Simulation summary

Calculations on Ge4SSe3 in Pm, no. 6 (uniaxially strained by -1% along [010]) with rev-vdW-DF2 yield an a of 4.413 Å, a lattice parameter b of 3.805 Å, a c of 10.92 Å, a mass density of 5.065 g/cm3, a ⟨d_NN⟩ of 2.539 Å and a shortest center-to-vertex distance in the S coordination polyhedron of 2.438 Å. Calculations on WVSSe3 in P3m1 with LDA yield a magnetization M of 0.1 μ_B/atom. Calculations on indium oxide in C2/m, no. 12 with HSE06@PBE yield a calculated lowest direct bandgap of 2.498 eV. When In2O3 (cubic bixbyite, Ia-3) is measured, the band gap is 2.7 eV (single crystal, photoemission). With PBE, we obtain for CoCaSO in Cmcm, no. 63 an average volume per atom of 16 Å^3/atom.